We ran GW (G0W0 from PBE) on Al3GaSb4 (P-43m) and found that its computed direct gap Eg,dir is 1.171 eV.
When MnFe2Pd4Ni5 (Pmm2) (+1.2% biaxial strain in the (100) plane) is calculated with PBEsol, the lattice parameter a is 3.632 Å, the unit-cell edge length b is 3.734 Å, the lattice constant c is 10.97 Å, the density is 9.890 g/cm³, the average nearest-neighbour interatomic distance is 2.521 Å and the shortest bond length from Mn to its first coordination sphere is 2.586 Å.
We ran PBEsol on a 2D form of WSSe (remark: doubtful) and found that its ionization potential (IP) is 5.2 eV.
When BaCaGa2Bi2 (P2/m) (uniaxial strain ε = -1.2% along [100]) is calculated with PBEsol, the average volume per atom is 30 Å^3/atom.
When SiO2 (Ima2) is calculated with PBEsol, the average volume per atom is 18 Å^3/atom. In the lab, SiO2 (P3221) shows a volume of 12.58 Å³/atom (298 K, diffraction).
We ran PET-OMat-S (machine-learned potential) on TiHfSi2 (Pmmm) and found that its ΔEf is -0.5 eV/atom.
When LuGa2AlSe6 (R3) is calculated with r²SCAN, the density is 5.914 g/cm³, the average nearest-neighbour interatomic distance is 2.524 Å, the lattice parameter a is 6.628 Å, the lattice constant c is 18.05 Å and the average of the 4 shortest interatomic distances from the Se site is 2.667 Å.
We ran GW (G0W0 from PBE) on PbSi2C3 (P3m1) and found that its computed direct gap Eg,dir is 1.804 eV.